DFT results

formula & space group & case & functional & remark & result & lab value \\
\hline
ordered BiSbSe0.5Te2.5 & - & two-dimensional structure & HSE06 & - & calculated largest spacing between adjacent energy levels near the Fermi level 1.113 eV; calculated energy gap between occupied and unoccupied states 1.113 eV & - \\
SrSnS3 & Pnma, orthorhombic & bismuth atom occupying a tin lattice site (Bi_Sn), 1 in 8 & PBEsol & - & calculated largest spacing between adjacent energy levels near the Fermi level 0.465 eV; calculated energy gap between occupied and unoccupied states 0.000 eV & - \\
ordered Ga0.5Al0.5Sb & R3m, rhombohedral & - & PBEsol & - & calculated largest spacing between adjacent energy levels near the Fermi level 0.294 eV; calculated energy gap between occupied and unoccupied states 0.294 eV & - \\
C & - & substitutional lithium impurity (Li_C) in a sheet, 1.39% Li & HSE06 & doubtful: the k-mesh, or the interpolation on it, may be too coarse & calculated largest spacing between adjacent energy levels near the Fermi level 0.666 eV; calculated energy gap between occupied and unoccupied states 0.666 eV; M_tot per cell 1 μ_B; maximum site-projected spin moment 0.275 μ_B & - \\
InGaS2 & R3m & neutral Ga-on-In antisite, 28-atom cell & r2SCAN & - & calculated largest spacing between adjacent energy levels near the Fermi level 1.413 eV; calculated energy gap between occupied and unoccupied states 1.413 eV & - \\
alpha-cristobalite SiO2 & - & neutral lithium interstitial (Li_i), 24-atom cell & r2SCAN & - & calculated largest spacing between adjacent energy levels near the Fermi level 6.024 eV; calculated energy gap between occupied and unoccupied states 0.000 eV & undoped SiO2 (quartz, P3121): band gap = 9.0 eV (approximate) \\
ordered MoS1.75Se0.25 & Pm, monoclinic & rhenium atom occupying a molybdenum lattice site (Re_Mo) (site 3 of 4), 1 in 8 & PBE+D3(BJ) & - & calculated largest spacing between adjacent energy levels near the Fermi level 0.607 eV; calculated energy gap between occupied and unoccupied states 0.000 eV & - \\
WSeS & P-6m2, hexagonal & molybdenum atom occupying a tungsten lattice site (Mo_W) (next to 6 Se), 1 in 12 & PBE+D3(BJ) & - & calculated largest spacing between adjacent energy levels near the Fermi level 0.527 eV; calculated energy gap between occupied and unoccupied states 0.527 eV & WSeS (P3m1): optical gap = 1.89 eV (film, 1 layer, 4 K, reflectance contrast and photoluminescence) \\
BeZnO2 & P3m1, trigonal & neutral oxygen vacancy (V_O) (next to 1 Be), 36-atom cell & PBEsol & - & calculated largest spacing between adjacent energy levels near the Fermi level 2.410 eV; calculated energy gap between occupied and unoccupied states 2.410 eV & - \\
Cd3S2Se & P3m1, trigonal & neutral sulfur-on-selenium antisite (S_Se), 24-atom cell & HSE06@PBE & - & calculated largest spacing between adjacent energy levels near the Fermi level 1.556 eV; calculated energy gap between occupied and unoccupied states 1.556 eV & - \\
CuGaSSe & Cc, monoclinic & neutral selenium vacancy (V_Se), under +0.75% of biaxial strain in the (001) plane ({001} on the underlying tetragonal axes), 32-atom cell & PW91 & - & calculated largest spacing between adjacent energy levels near the Fermi level 0.651 eV; calculated energy gap between occupied and unoccupied states 0.651 eV & undoped CuGaSSe (I-42d): optical gap = 1.92 eV (temperature not clearly stated, probably 77 K, absorption) \\
SnGeO4 & P21/c & In substituting for Sn, 25% In & PBE+D3 & - & calculated largest spacing between adjacent energy levels near the Fermi level 0.789 eV; calculated energy gap between occupied and unoccupied states 0.000 eV & - \\
ZrSiC2 & R3m, rhombohedral & neutral oxygen interstitial (O_i), 28-atom cell & PBE & - & calculated largest spacing between adjacent energy levels near the Fermi level 0.978 eV; calculated energy gap between occupied and unoccupied states 0.978 eV & - \\
monoclinic HfO2 & P21/c & neutral O vacancy (4-fold site), 24-atom cell & HSE06@PBE & - & calculated largest spacing between adjacent energy levels near the Fermi level 3.061 eV; calculated energy gap between occupied and unoccupied states 2.317 eV & undoped HfO2 (monoclinic, P21/c): band gap = 5.7 eV \\
ordered Hf0.75Zr0.25O2 & Pmm2, orthorhombic & vanadium atom occupying a hafnium lattice site (site 1 of 2), 1 in 6 & SCAN & - & calculated largest spacing between adjacent energy levels near the Fermi level 1.710 eV; calculated energy gap between occupied and unoccupied states 0.807 eV & - \\
α-Ge3N4 & - & - & mBJ & - & calculated largest spacing between adjacent energy levels near the Fermi level 3.757 eV; calculated energy gap between occupied and unoccupied states 3.757 eV & - \\